Computed values

crystal & symmetry & case & functional & average volume per atom [Å3/atom] & experiment \\
\hline
Sc4SiGeO10 & I-4m2 & - & DFT-HSE06 & 13 & - \\
W2TiMoSe8 & Pmm2 & - & r2SCAN+rVV10 & 21 & - \\
perovskite-type LaRh3B & - & - & r2SCAN+rVV10 & 15 & volume = 15.27 Å³/atom (diffraction) \\
Ru4Pd5 & I4/mmm & - & DFT-r2SCAN & 14 & - \\
2H-VS2 & - & - & r2SCAN+D3(BJ) & 17 & - \\
In6S2Se2Te5 & C2/m & - & rev-vdW-DF2 & 28 & - \\
SiF4 & C2/c & - & HSE06+D3 & 15 & SiF4 (I-43m): volume = 15.83 Å³/atom (diffraction) \\
Nb3Pt2 & I4/mmm & - & DFT-r2SCAN & 17 & - \\
Cs2PbClI3 & Immm & - & rSCAN & 50 & - \\
C3BrN & P21/m & at 2 GPa & rev-vdW-DF2 & 16 & - \\
Sr3N2 & P-3m1 & - & SOGGA & 24 & - \\
C18H12N4 & P-1 & at 0.5 GPa & PET-OMAD-S+D3(BJ) (machine-learned potential) & 10 & C18H12N4 (P-1) at ambient pressure: volume = 11.19 Å³/atom (295 K, diffraction) \\
AgCu4NiSn2 & Pmm2 & - & PET-OMat-S (machine-learned potential) & 15 & - \\
TiNb2In & P42/mmc & - & DFT-r2SCAN & 18 & - \\
Ba2HgSe2F2 & P-4m2 & - & DFT-r2SCAN & 25 & - \\
C6N4 & P21/c & -0.8% biaxial strain parallel to (010) & rev-vdW-DF2 & 15 & - \\
WRu4NiAl2 & R-3m & - & PET-OMAD-S (machine-learned potential) & 13 & - \\
LuSiO & R-3m & - & DFT-HSE06 & 16 & - \\
LaLi3Al2 & P6/mmm & - & DFT-HSE06 & 21 & - \\
hexagonal WSi2 & - & - & vdW-DF3-opt1 & 14 & WSi2 (I4/mmm): volume = 13.48 Å³/atom (diffraction) \\
Mg2Sn3O8 & C2/m & - & DFT-PBEsol & 13 & - \\
CuSnZn2O4 & Pmm2 & - & MACE-MPA-0 (machine-learned potential) & 15 & - \\
bcc Sb & - & at 2 GPa & DFT-HSE06 & 25 & Sb (R-3m) at ambient pressure: volume = 30.14 Å³/atom (diffraction) \\
NbWMo & Cmme & at 16 GPa & MACE-MPA-0 (machine-learned potential) & 16 & - \\
V3NiS6 & R-3 & - & DFT-r2SCAN & 17 & - \\
Cs3Ag2I & P4/mmm & -1.5% uniaxial strain parallel to [100] & DFT-r2SCAN & 46 & - \\
W3Pd2 & I4/mmm & - & PET-OMAD-S (machine-learned potential) & 15 & - \\
CsNaCd2Sb2 & P-3m1 & +1.5% uniaxial strain parallel to [1-100] & DFT-r2SCAN & 33 & - \\
ZrAl3-type Pd3In & - & -1.5% biaxial strain parallel to (110) & DFT-PBEsol & 15 & - \\
Mg2RuH6 & Fm-3m & -2% uniaxial strain parallel to [111] & MACE-MPA-0 (machine-learned potential) & 8 & - \\
SrTiO3 & I4/m & - & DFT-PBEsol & 14 & SrTiO3 (Pm-3m): volume = 11.91 Å³/atom (diffraction) \\
Ta4Au & Fmmm & +1.6% biaxial strain parallel to (001) & DFT-PBEsol & 18 & - \\